Simulation summary

GAM gives a slab cut parallel to the (001) plane of Ir₂O₂F₃ (≈11-Å-thick layer with the outermost F substituted by Cl, indices in the ordered crystal's lattice basis) (remark: doubtful) an electron work function of 6.29 eV.
r2SCAN+D3(BJ)+SOC predicts that the (100) surface of tetragonal PtTa₄ in I4/m (7.1 Å slab) has an electron work function of 3.76 eV.
PET-OMat-S (machine-learned potential) gives neutral antisite Hg on the Zn sublattice (Hg_Zn) (site 2 of 7) in monoclinic ordered Hg₀.₁₂₅Zn₀.₈₇₅Se₀.₁₂₅Te₀.₈₇₅ in Pm (vs. pure elements, 32 atoms/cell) an energy of formation of 0.81 eV.
WC gives the (010) surface of CrZrTaC3 in Imm2 (8.9 Å film) (remark: doubtful: it includes the strain energy of another functional's geometry) a surface energy γ of 1.65 J/m^2.
HSE06 gives ZrPd5Ag2 in I4/mmm a density of states within about 0.2 eV of the Fermi energy of 0.298 states/eV per atom.
PBE0 predicts that neutral antisite Se on the S sublattice (Se_S) (next to 1 Mg and 3 Zn) in rhombohedral ordered Mg₀.₂₅Zn₀.₇₅S₀.₅Se₀.₅ in R3m (supercell size: 32 atoms) has a theoretical max. energy gap near EF of 3.385 eV and a theoretical energy gap between occupied and unoccupied states of 3.385 eV.
r2SCAN predicts that RuIr3Co2 in P-1 (remark: not the ground state; doubtful) has a volume per atom of 13.2 Å³/atom.
r2SCAN+rVV10 gives the (010) surface of monoclinic HgPbBaO₂Br₂ in Cm (10.3 Å slab) an ionization potential of 5.43 eV.
HSE06 gives the (010) surface of monoclinic NiPdPt₂Fe₂ in Cm (7.6 Å slab) a theoretical band gap of 0.00 eV.
PET-MAD-S 1.6 (machine-learned potential) predicts that Al replacing Sn (Al_Sn) (9-fold site) in monoclinic Sn₂NiCa₂ in C2/m (substitution level 1/12) has a substitution energy E_sub of 0.96 eV.
Stillinger-Weber (force field) gives monoclinic Zn₄Cd₂S₃Se₃ in Cm a volume per atom of 22.9 Å³/atom.
HSE06 gives the (100) surface of orthorhombic ZnCd₂S₂Te in Imm2 (4.1 Å slab) a theoretical lowest direct bandgap of 2.781 eV.
SevenNet-l3i5 (machine-learned potential) gives the (110) surface of tetragonal Al₄ZnNi in I4₁/amd (4.1 Å slab) a surface energy γ of 1.13 J/m^2.
r2SCAN gives orthorhombic In₂ScN₃ in Immm a cell length a of 3.262 Å, a unit-cell edge length b of 4.643 Å and a cell parameter along the c axis of 9.692 Å.
r2SCAN gives ε-SnCu₃ in Pmmn a cell length a of 4.280 Å, a unit-cell edge length b of 5.477 Å, a cell parameter along the c axis of 4.788 Å, a density ρ of 9.153 g cm⁻³, a mean nearest-neighbour distance of 2.609 Å and a minimum nearest-neighbour distance of 2.578 Å. Experiment gives SnCu3 (Pmmn) a = 4.32, b = 5.49, c = 4.74 Å (diffraction, on the paper's own axes) and a density of 8.9 g/cm³ (orthorhombic Cu3Ti type).
HSE06 predicts that ZrTiNi4Si12 in C2/m has a density of states within about 0.4 eV of the Fermi energy of 0.300 states/eV per atom.
HSEsol predicts that the (110) surface of monoclinic Sc₈C₂O in C2/m (16.8 Å slab) has a theoretical band gap of 0.00 eV.
HSE03 gives cubic RuTiSr₂O₆ in Fm-3m a volume per atom of 11.9 Å³/atom.
HSE06 gives Cu2InAlO4 in Pmma a theoretical max. energy gap near EF of 2.372 eV and a theoretical energy gap between occupied and unoccupied states of 2.372 eV.
TM predicts that orthorhombic Al₃Mn₃SiGe₂ in Fmm2 has a volume per atom of 12.4 Å³/atom.
r2SCAN+D3(BJ) gives a free-standing 2D crystal of monoclinic Mo₂WSe₆ in Cm (1 ML) an EA of 3.88 eV.
r2SCAN+rVV10 predicts that trigonal PtHfS₂Se₂ in P3m1 has a theoretical max. energy gap near EF of 0.639 eV and a theoretical energy gap between occupied and unoccupied states of 0.639 eV.
LDA gives As replacing Se (As_Se) in tetragonal ordered CdS₀.₂₅Se₀.₂₅Te₀.₅ in I-42m (substitution level 1/4) (remark: doubtful: the moment doesn't fit the electron count, so bands are partly filled on this k-mesh) a net spin magnetization integrated over the cell of 0.735 μ_B and a largest local spin magnetic moment μ_spin of 0.124 μ_B.
r2SCAN predicts that Re replacing W (Re_W) (next to 8 W) in cubic ordered W₀.₇₅Mo₀.₂₅ in Fm-3m (substitution level 1/24) has a substitution energy E_sub of -0.01 eV.